DFT results

Compound & Symmetry & Case & Theory & Remark & Result & observed \\
\hline
Sc & R-3m, No. 166 & biaxially strained by -1% in the (0001) plane & PET-MAD-S 1.6 (machine-learned potential) & - & ΔE vs. the undeformed cell 1.723 meV/atom; average in-plane stress (tensile positive) -1.103 GPa & - \\
inverse Heusler Ti₂CoSi & - & - & DFT-r2SCAN & - & largest local magnetic moment (spin contribution) 1.514 μ_B & - \\
RuFeGa₂ & P4/mmm, No. 123 & at a pressure of 6 GPa & DFT-PBE & - & cell parameter a 2.960 Å; cell parameter along the c axis 5.840 Å; crystal density 9.618 g/cm3; average nearest-neighbor distance ⟨dNN⟩ 2.539 Å; average nearest-neighbor distance at the 14-coordinate Ga site 2.721 Å & - \\
HfWN2 & P-6m2 & - & DFT-PBE & - & Debye temperature from elastic wave velocities 482.0 K & - \\
HfCl₄ & P2/c, No. 13 & biaxially strained by +1.5% in the (001) plane & PET-OMat-S+D3(BJ) (machine-learned potential) & - & cell volume per atom 28 Å³/atom & unstrained HfCl4 (P2/c): volume 27.35 Å³/atom (diffraction) \\
Sr₂Ni₅Cd₅ & P-6m2, No. 187 & - & DFT-PBE & - & crystal density 7.124 g/cm3; average nearest-neighbor distance ⟨dNN⟩ 2.689 Å; cell parameter a 5.713 Å; cell parameter along the c axis 8.500 Å; mean radius of the first coordination shell around the nickel site 2.665 Å & - \\
BaCaHf₂O₆ & P4/mmm, No. 123 & - & DFT-PBEsol & - & c33 357.3 GPa; c44 61.29 GPa; ν_VRH 0.275; polycrystalline longitudinal sound velocity 6.220 km s⁻¹; speed of sound (shear waves, polycrystal) 3.468 km s⁻¹; Debye temperature from elastic wave velocities 477.7 K & - \\
HfS₂ & - & 2D sheet & DFT-PBE & without LO-TO splitting & highest Γ-point phonon frequency 315 cm-1 & - \\
TaW₂ReS₈ & P2/m, No. 10 & - & rev-vdW-DF2 & - & mean density of states in a window of roughly ±0.4 eV centred on EF 0.500 states/eV per atom & - \\
InGaSe₂ & I222, No. 23 & biaxially strained by +2% in the (001) plane & HSE06@PBE & - & theoretical electronic band gap 0.6 eV & - \\
HfTaSe₄ & - & 2D sheet, in-plane uniaxial ε = +2%, ⊥ shortest lattice translation, other dimensions kept constant & DFT-PBE & - & work function Φ 4.8 eV & - \\
CrWN₂ & Imm2, No. 44 & - & DFT-PBE & - & enthalpy of formation -0.4 eV per atom & - \\
ilmenite-type ZnTiO₃ & - & - & DFT-PBEsol & without LO-TO splitting & highest Γ-point phonon frequency 691 cm-1 & - \\
Fe4GaAlB4 & Cmmm & spins alternating (001) planes & DFT-PBEsol & - & mean density of states in a window of roughly ±0.2 eV centred on EF 0.596 states/eV per atom; largest local magnetic moment (spin contribution) 1.326 μ_B & - \\
Si₃C₂Ge & I-4m2, No. 119 & - & DFT-PBE & without LO-TO splitting & highest Γ-point phonon frequency 711 cm-1 & - \\
HfZrSn2Se8 & - & sheet, +1.2% uniaxial strain along a shortest lattice vector & optB88-vdW & - & work function Φ 6.1 eV & - \\